1. Ca2FeSnO6 (P4/mmm): MACE-MPA-0 (machine-learned potential) (remark: without LO-TO splitting) highest Γ-point phonon frequency 774 1/cm
2. 3R-MoSSe: PBE+D3(BJ) volume 18 Å³/atom
3. NbErS$_{4}$ (I$\bar{4}$m2): r2SCAN density of states within about 0.2 eV of the Fermi energy 0.125 states/eV per atom
4. MnV$_{3}$NbTa (R3m): PW91 density of states within about 0.2 eV of the Fermi energy 0.506 states/eV per atom
5. LaAlO3 (P3m1): B3LYP calculated E$_{gap}$ 4.4 eV; vs expt.: LaAlO3 (amorphous): band gap 5.6 eV
6. Sc3Ga2Al3N8 (Pm): LDA calculated minimum direct band gap 2.796 eV
7. V$_{2}$K$_{4}$Rb$_{2}$O$_{7}$ (Pc): PBE+U formation energy per atom -2.1 eV/atom
8. B1-molybdenum mononitride (Fm$\bar{3}$m): r2SCAN density of states within about 0.2 eV of the Fermi energy 0.834 states/eV per atom, average electron speed at the Fermi level 6.077 10⁵ m/s
9. 1T-HfSe2 (P-3m1), -2% biaxial strain in the (0001) plane: PET-MAD-S 1.6+D3(BJ) (machine-learned potential) (remark: without LO-TO splitting) highest Γ-point phonon frequency 241 1/cm
10. trigonal Se (P3221), at 4 GPa: PBE+D3(BJ) volume 22 Å³/atom; vs expt.: Se (P3221) at ambient pressure: volume 27.10 Å³/atom (diffraction)
11. delafossite copper indium oxide, -2% (0001) biaxial strain: PBEsol a-axis length 3.244 Å, cell length c 17.53 Å, D$_{calc}$ 6.558 g cm⁻³, mean distance to the closest neighbouring atom 1.913 Å, shortest center-to-vertex distance in the In coordination polyhedron 2.169 Å, maximum distance from In to its first-shell neighbors 2.169 Å; vs expt.: unstrained CuInO2 (delafossite, R-3m): a = 3.292, c = 17.388 Å
12. orthorhombic CsPbBr3 (Pnma), -1% uniaxial strain along [100]: PBEsol harmonic average of the effective mass of holes over crystal directions 1.424 m_0, strain-induced change in total energy 0.173 meV/atom, tension-positive uniaxial stress -0.130 GPa; vs expt.: unstrained CsPbBr3 (Pnma): hole mass 0.26 m_e (angle-resolved photoelectron spectroscopy)
13. AlB3N4 (Imm2), at 4.5 GPa: r2SCAN+D3(BJ) average electron effective mass 0.62 m_0
14. rock-salt tantalum carbide (Fm$\bar{3}$m): PBE density of states within about 0.2 eV of the Fermi energy 0.315 states/eV per atom, average electron speed at the Fermi level 9.683 10⁵ m/s, polycrystalline shear modulus in the Voigt-Reuss-Hill approximation 215.7 GPa, Hill Young's modulus E$_{H}$ 530.0 GPa, elastic modulus C$_{11}$ 713.5 GPa, elastic modulus C$_{12}$ 131.2 GPa; vs expt.: shear modulus 221 GPa, Young's modulus 560 GPa, C11 550 GPa (B1, single crystal, neutron data), C12 150 GPa (B1, single crystal, neutron data)
15. Sn$_{2}$BiKO$_{6}$ (Amm2), uniaxial [010] strain of +2%: SevenNet-0+D3(BJ) (machine-learned potential) volume 14 Å³/atom
16. SnCu$_{2}$MgTe$_{4}$ (I$\bar{4}$): PBEsol volume 29 Å³/atom
17. TiTaW6 (Pmmm), +1.6% biaxial strain in the (001) plane: PET-MAD-S 1.6 (machine-learned potential) strain-induced change in total energy 8.595 meV/atom, average in-plane stress (tensile positive) 5.202 GPa
18. cubic niobium carbide, +0.8% (001) biaxial strain: PBE minimum optical phonon frequency ω$_{min}$ at the Γ point (imaginary modes negative) 491.6 1/cm
19. ZrHfS$_{3}$Se (P3m1): GW (G0W0 from PBE) calculated E$_{gap}$ 1.0 eV
20. Ga2NP (P3m1): PBE+D3(BJ) formation energy per atom -0.2 eV/atom
21. Mg2Hf3O8 (P63mc): SevenNet-l3i5 (machine-learned potential) formation energy per atom -3.2 eV/atom
22. bismuth sulfide, two-dimensional structure: r2SCAN VBM depth below vacuum 6.1 eV
23. AlB$_{2}$N$_{3}$ (P6$_{3}$/mmc), P = 6 GPa: PBE+D3(BJ) minimum optical phonon frequency ω$_{min}$ at the Γ point (imaginary modes negative) -358.2 1/cm
24. CaSrZr2O6 (P4/mmm): rigid-ion Morse (force field) volume 14 Å³/atom
25. marcasite-type ruthenium diantimonide, +1% (001) biaxial strain: TPSS (remark: doubtful: the gap is so narrow that the bands may be crossed or inverted) calculated E$_{gap}$ 0.0 eV; vs expt.: unstrained RuSb2 (Pnnm): band gap 0.3 eV (powder, 300 K, thermal activation of conductivity)
26. Mn$_{2}$P$_{2}$S$_{3}$Se$_{3}$ (Cm), -1.5% (001) biaxial strain: rev-vdW-DF2 maximum distance from P to its first-shell neighbors 2.230 Å, strain along the (001) plane normal 0.709 %
27. lithium metatitanate (Immm), [001]–[100] shear strain: +1.12%: PBEsol (remark: without LO-TO splitting) highest Γ-point phonon frequency 617 1/cm
28. EuDy$_{2}$Ge$_{4}$ (Cmcm): PBE+U a-axis length 4.170 Å, b-axis lattice constant 10.94 Å, cell length c 14.36 Å
29. ZrHfF$_{8}$ (P2): PBE (remark: doubtful) average electron effective mass 4.99 m_0
30. Ni$_{3}$Co$_{2}$Fe$_{5}$ (P2/m), +2% axial strain along [010] at fixed cross-section: PBEsol calculated E$_{gap}$ 0.0 eV
31. Co4GeSi3 (Pm): PBE (remark: doubtful) density of states within about 0.2 eV of the Fermi energy 0.509 states/eV per atom
32. InCo$_{6}$AlN$_{2}$ (P4/mmm): PBEsol net spin moment 0.4 μ_B/atom